DFT-LDA gives the (110) NaTlGeF₆ surface (F4̄3m) (8.8-Å-thick slab) a calculated lowest direct bandgap of 5.203 eV.
DFT (PBE) predicts that the (101̄0) wurtzite gallium(III) antimonide surface (P6₃mc) (3.8-Å-thick slab) has a calculated lowest direct bandgap of 1.490 eV. When GaSb (P63mc) is measured, the band gap is 0.84 eV (nanostructure, monochromated valence EELS onset).
PBE0@PBE predicts that the (100) GeSiO₄ surface (Cmmm) (15.3-Å-thick slab) has a calculated lowest direct bandgap of 5.648 eV.
DFT (r2SCAN) gives 3R-MoSe2 (R3m) a calculated lowest direct bandgap of 1.638 eV. When MoSe2 (P63/mmc) is measured, the smallest direct gap is 1.57 eV (300 K, A exciton transition energy, exciton binding not added).